Compound  Space group  System  Method  Result  observed
thallous iodide  I4/mmm  Pb substitutional on Tl, 1-in-16 doping, with +1% equibiaxial strain parallel to (001)  DFT-PBE  a-axis lattice constant 5.089 Å; c-axis length 7.083 Å; doped-site bond distance d_avg, averaged over the 6 nearest neighbours 3.357 Å; relative change in mean atomic volume -0.412 %  -
caesium tetrabromozincate  Pnma  -  DFT-PBE  a-axis lattice constant 10.46 Å; lattice constant b 7.879 Å; c-axis length 14.03 Å  a = 10.196, b = 7.77, c = 13.517 Å (diffraction, on the paper's own axes)
half-Heusler titanium cobalt antimonide  -  Te substitutional on Sb, 1 in every 8 substituted  DFT-PBEsol  a-axis lattice constant 5.819 Å; doped-site bond distance d_avg, averaged over the 4 nearest neighbours 2.498 Å; relative change in mean atomic volume 0.069 %  -
2H-aluminum monophosphide  -  Ga substitutional on Al, 1 in every 18 substituted  DFT-PBEsol  a-axis lattice constant 3.862 Å; c-axis length 6.334 Å; doped-site bond distance d_avg, averaged over the 4 nearest neighbours 2.363 Å; relative change in mean atomic volume -0.091 %  -
H3OF  Pnma  -  PBE+D3(BJ)  a-axis lattice constant 6.321 Å; lattice constant b 4.163 Å; c-axis length 6.271 Å; ρ_calc 1.530 g/cm3; average nearest-neighbor distance ⟨dNN⟩ 1.112 Å; avg. interlayer spacing 3.160 Å  a = 6.21, b = 4.172, c = 6.195 Å (diffraction, on the paper's own axes)
ordered GaP0.25As0.75  Amm2  Se substitutional on As (site 1 of 2), 1-in-12 doping, with -1.5% equibiaxial strain parallel to (001)  DFT-PBEsol  a-axis lattice constant 3.905 Å; lattice constant b 7.806 Å; c-axis length 11.43 Å; doped-site bond distance d_avg, averaged over the 4 nearest neighbours 2.525 Å; relative change in mean atomic volume 0.756 %  -
Au4Ti  C2/m  -  DFT-PBE  a-axis lattice constant 9.297 Å; lattice constant b 4.013 Å; c-axis length 6.575 Å  -
Ir3Pt  Pmmn  -  DFT-PBEsol  a-axis lattice constant 2.728 Å; lattice constant b 3.849 Å; c-axis length 10.90 Å; ρ_calc 22.40 g/cm3; average nearest-neighbor distance ⟨dNN⟩ 2.690 Å; minimum atomic pair distance r_min 2.669 Å  -
KLaF4  Pmn21  -  DFT-PBEsol  a-axis lattice constant 3.819 Å; lattice constant b 6.870 Å; c-axis length 7.347 Å  -
KCrS2  R-3m  -  DFT-PBEsol  a-axis lattice constant 3.608 Å; c-axis length 20.85 Å; ρ_calc 3.290 g/cm3; average nearest-neighbor distance ⟨dNN⟩ 2.579 Å; minimum atomic pair distance r_min 2.416 Å  a = 3.618, c = 21.16 Å (CsCl2I type)
GeSi2  P3m1  Ga substitutional on Si (next to 3 Ge and 1 Si), 1 in every 16 substituted  DFT-PBEsol  a-axis lattice constant 3.893 Å; c-axis length 9.574 Å; doped-site bond distance d_avg, averaged over the 4 nearest neighbours 2.413 Å; relative change in mean atomic volume 0.508 %  -
ordered Hf0.5Zr0.5Br1.5Cl1.5  P31m  Se substitutional on Cl, 11.1% Se doping  PBE+D3(BJ)  a-axis lattice constant 6.591 Å; c-axis length 6.121 Å; doped-site bond distance d_avg, averaged over the 2 nearest neighbours 2.554 Å; relative change in mean atomic volume 0.598 %  -
wurtzite indium monoantimonide  -  -  DFT-PBE  a-axis lattice constant 4.681 Å; c-axis length 7.699 Å  InSb (P63mc): a = 4.571, c = 7.522 Å (nanostructure, X-ray diffraction)
ordered Ge0.25Si0.75C  R3m  -  DFT-PBE  a-axis lattice constant 3.144 Å; c-axis length 30.82 Å; ρ_calc 3.868 g/cm3; average nearest-neighbor distance ⟨dNN⟩ 1.906 Å; average bond length from Ge to its 4 closest atoms 1.966 Å  -
WC-type VN  P-6m2  -  DFT-PBE  a-axis lattice constant 2.748 Å; c-axis length 2.655 Å; ρ_calc 6.212 g/cm3; average nearest-neighbor distance ⟨dNN⟩ 2.069 Å; minimum atomic pair distance r_min 2.069 Å  VN (rock-salt (B1), Fm-3m): density = 6.13 g/cm³ (theoretical density from lattice constant)
AlCMo4P2  P-3m1  -  DFT-PBE  a-axis lattice constant 3.116 Å; c-axis length 13.44 Å  -